DFT results

UCo₂P₂ (I4/mmm) by DFT-r2SCAN => density ρ 9.89 g/cm^3, E_coh 5.20 eV/atom, DOS at E_F 0.445 per eV per atom
K2AgCuF6 (P4/mbm) by DFT-r2SCAN => density ρ 4.05 g/cm^3, ΔE vs. competing phases 26 meV per atom, E_coh 3.59 eV/atom
cesium zirconate (Cs₂ZrO₃) (Cmcm) by r2SCAN+rVV10 => calculated band gap E_g 4.41 eV
Cs₂NaP (P6₃/mmc) by r2SCAN+rVV10 => total magnetic moment per atom 0.00 μ_B/atom
LuTiBi (I4/mmm) by DFT-r2SCAN => total magnetic moment per atom 0.00 μ_B/atom
OsBe2B2 (Pa-3) by DFT-PBE => V/N 8.9 Å^3/atom
CsNiO₂ (C2/m) by PBE+U (remark: without LO-TO splitting) => top zone-centre optical mode 655 1/cm
epsilon-iron oxyhydroxide, transition: Néel by r2SCAN+U fit to orders => Curie-Weiss temperature from energy mapping -860 K, magnon bandwidth W from a fit to the energies of magnetic configurations 75 meV, magnon velocity v_m by energy-mapping analysis 24.6 km/s [experiment: FeO(OH) (β, I4/m): Curie-Weiss temperature -640 K]
Ca₂CuO₂Br₂ (I4/mmm) by DFT-r2SCAN => V/N 19.0 Å^3/atom [experiment: volume 18.52 Å³/atom (diffraction)]
Ca₃Ni₇B₂ (R3̄m) by DFT-r2SCAN => total magnetic moment per atom 0.00 μ_B/atom
Ta₅NiGa₂ (I4/mcm) by DFT-r2SCAN => E_form -0.28 eV/atom
AgAuCl₂ (C2/m) by r2SCAN+rVV10 => V/N 24.7 Å^3/atom
CoFeGaO4 (Imma) by r2SCAN+U => density ρ 5.63 g/cm^3, ΔE vs. competing phases 25 meV per atom
KMn2H5 (P321) by DFT-r2SCAN => V/N 15.1 Å^3/atom
Ca₃Pb (Pm3̄m) by DFT-r2SCAN => bulk modulus B 30 GPa
Ta₂VCAs (Cmcm) by DFT-r2SCAN => total magnetic moment per atom 0.00 μ_B/atom